DFT results

With PBE, we obtain for the (001) surface of altaite (PbTe) (9.8 Å thick) a calculated smallest direct gap of 0.857 eV. Measurements on bulk PbTe (rocksalt, Fm-3m) find a smallest direct gap of 0.32 eV (300 K). Calculations on Li4Ta3NbO12 [R3] with HSE06 yield a calculated band gap of 5.1 eV. When LiNb0.25Ta0.75O3 (alloy, R3c) is measured, the band gap is 4.18 eV (diffuse reflectance). With r²SCAN+rVV10+SOC, we obtain for an atomically thin sheet of SnGeF4 [P21] (1-layer-thick film) (remark: doubtful: it includes the strain energy of another functional's geometry) an energy of formation of -2.2 eV per atom. Calculations on Na3In [Fm-3m] with PET-OMat-S (machine-learned potential) yield a bulk modulus of 13 GPa. With MS2, we obtain for Li2TaNbO6 [R-3] a mean electron mass of 0.61 electron masses. With rev-vdW-DF2, we obtain for the (11-20) surface of ZrNbCN [R3m] (8.0 Å film) a calculated band gap of 0.0 eV. With PBE, we obtain for the (110) surface of chalcopyrite MgSiN2 (6.5 Å thick) an ionization potential of 5.2 eV. Calculations on FeNi2 [I4/mmm] with PBE yield an energy of formation of -0.1 eV per atom. With PBE, we obtain for the (10-10) surface of NiAs-type CrTe [P63/mmc] (10.5 Å film) a work function of 4.5 eV. With PBEsol, we obtain for CsRb [P21/m] a volume of 96 Å³ per atom. Calculations on a V_{Y}^{0} center in Y3TlP4 [Pm-3m] (pure-element reservoirs, 32-atom supercell) with MACE-MPA-0 (machine-learned potential) yield a defect formation energy of 5.5 eV. Calculations on WTi5C6 [C2/m] with LDA yield a shortest distance between two atoms of 2.119 Å. Calculations on ScGaGeSiO7 [P1] with PBEsol yield a bulk modulus of 148 GPa. Calculations on Zr2Ti2NbN5 [C2/m] with PET-MAD-S 1.6 (machine-learned potential) (remark: without LO-TO splitting) yield a top optical phonon of 550 cm⁻¹. With SCAN, we obtain for a Nb_{Ru}^{0} center in NbRu2Al [Fm-3m] (pure-element reservoirs, 32-atom supercell) (remark: doubtful: it includes the strain energy of another functional's geometry) a defect formation energy of 2.8 eV. Calculations on Al7BN8 [P3m1] with PBE yield an energy of formation of -1.2 eV per atom. With PBE+D3(BJ), we obtain for a Li_{i}^{0} center in Al7Te10 [R32] (periodic cell with 34 atoms) a calculated widest gap near the Fermi level of 1.440 eV and a calculated gap between filled and empty levels of 0.000 eV. Calculations on a Br_{Te} center (site 1 of 4) in WMo3Se4Te4 [P3m1] (substitution level 1/16) with optB88-vdW (remark: doubtful: it includes the strain energy of another functional's geometry) yield a substitution energy of 0.0 eV. With PBE, we obtain for a Si_{Ge} center in LiBe2PbGe [P4/nmm] (substitution level 1/6) a density of states within about 0.4 eV of the Fermi level of 0.185 states/eV per atom. With r2SCAN, we obtain for ThRu2B2 [Fddd] a volume of 15 Å³ per atom. With r2SCAN, we obtain for Zn substituting for Ga in chalcopyrite CuGaSe2 [I-42d] (1 in 8) (remark: doubtful: it includes the strain energy of another functional's geometry) a substitution energy of 0.2 eV. Calculations on TiNbCu2 [P2/m] with PBEsol yield a calculated band gap of 0.0 eV. Calculations on Mo3S4SeTe [Cm] with r²SCAN+D3(BJ) yield a hole mass (harmonic mean over directions) of 0.912 m_e. Calculations on a Sn_{Sb} center in Na3Sb [Cmcm] (biaxial ε∥ = -1.2% on (11-20), doping level 1/8) with LDA (remark: doubtful: it includes the strain energy of another functional's geometry) yield a substitution energy of 1.6 eV. With r2SCAN, we obtain for B2AsSb [R3m] a calculated widest gap near the Fermi level of 0.910 eV and a calculated gap between filled and empty levels of 0.910 eV. Calculations on the (010) surface of AgPS3 [C2/m] (10.1 Å thick) with LAK yield an electron affinity of 3.7 eV. Calculations on PbSiGe2 [Cm] with optB86b-vdW yield a calculated band gap of 0.0 eV. Calculations on an atomically thin sheet of PtS2 [P-3m1] (number of layers: 2) with HSE06 yield a calculated band gap of 1.5 eV. Measurements on PtS2 (1T layered, P-3m1) find a band gap of 1.03 eV (few layers, film, 3.8 nm, 77 K, STS). With r2SCAN, we obtain for the (100) surface of rutile TiO2 [P42/mnm] (6.9 Å thick) an electron affinity of 5.6 eV. As measured, TiO2 (rutile, P42/mnm) has an electron affinity of 3.9 eV (approximate). Calculations on the (10-10) surface of BaMoS3 [P63/mmc] (5.8 Å film) with PBEsol yield a surface energy of 0.3 J/m². With r2SCAN, we obtain for the (0001) surface of α-quartz SiO2 [P3221] (9.1 Å film) (remark: doubtful: it includes the strain energy of another functional's geometry) a surface energy of 2.6 J/m². Experiment gives SiO2 (quartz, P3121) a mean surface energy of 0.78 J/m² (powder). With LDA, we obtain for the (001) surface of FeB-type TiSi [Pnma] (5.0 Å film) (remark: doubtful: it includes the strain energy of another functional's geometry) a surface energy of 2.8 J/m².